DFT results

Crystal; Space group; System; Functional; Cell volume per atom [A^3/atom]; lab value
orthorhombic F7 Fe2 K2 Na1; Ccce; -; PBE+U; 15.3; -
tetragonal Ge1 O6 Pb1 Ti2; P4/mmm; -; PBEsol; 11.7; -
B2 AgY; -; -; PET-MAD-S 1.6 (machine-learned potential); 24.0; volume = 23.70 Å³/atom (diffraction)
monoclinic ordered W0.25Mo0.75N; C2/m; -3% axial strain in the [010] direction; PET-OMat-S (machine-learned potential); 9.9; -
cubic Co; Fm-3m; -; r2SCAN; 10.9; volume = 11.17 Å³/atom (diffraction)
monoclinic ordered ZnSn0.5Ge0.5N2; Pc; -; PET-OMat-S+D3(BJ) (machine-learned potential); 12.5; -
PbFCl-type SrFBr; -; -1% axial strain in the [110] direction; PBE; 22.7; -
monoclinic Ag2 Co1 Cu1; P2/m; -; EAM (force field); 14.6; -
monoclinic ordered AlP0.75As0.25; Cm; -1.2% axial strain in the [010] direction; MACE-MPA-0 (machine-learned potential); 21.2; -
rhombohedral ordered Mg0.5Hg0.5Se0.5Te0.5; R3m; -; SevenNet-0 (machine-learned potential); 32.2; -
GeO2; I41/amd; -; PBEsol; 10.5; GeO2 (P42/mnm): volume = 9.26 Å³/atom (diffraction)
cubic perovskite BaMoO3; Pm-3m; at 15 GPa; r2SCAN; 12.3; -
trigonal ordered Cd0.5Mg0.5S0.5Se0.5; P3m1; -; r2SCAN+D3(BJ); 25.3; -
In3GaN4; P3m1; +1.6% uniaxial strain along [0001]; PET-OMat-S (machine-learned potential); 15.1; -
fcc Ni; -; -; PBE; 10.9; volume = 10.94 Å³/atom (diffraction)
RuSi2; Fm-3m; -; PBEsol; 14.9; -
trigonal C1 N1 Ti1 W1; P3m1; -; PET-MAD-S 1.6 (machine-learned potential); 10.3; -
rhombohedral C5 Ta3 V1 W1; R3m; -; PBE; 10.7; -
rhombohedral Hg1 Mn2 Ni4 Si1; R-3m; -; SevenNet-l3i5 (machine-learned potential); 12.7; -
monoclinic Cr1 F10 Mn1 Zn2; P21/c; -; PBE+U; 13.1; -
Ag2Au; P63/mmc; at 6 GPa; PBEsol; 16.4; -
cubic perovskite BaTiO3; -; under biaxial strain of -1.2% in the (001) plane; PET-OMat-S (machine-learned potential); 12.9; unstrained BaTiO3 (Pm-3m): volume = 13.14 Å³/atom (298 K, diffraction)
orthorhombic Co1 P5 Pd4 Sr4; Cmcm; -; PBE; 20.2; -
orthorhombic Hf1 S6 Zr2; Immm; -; PET-OMat-S (machine-learned potential); 20.4; -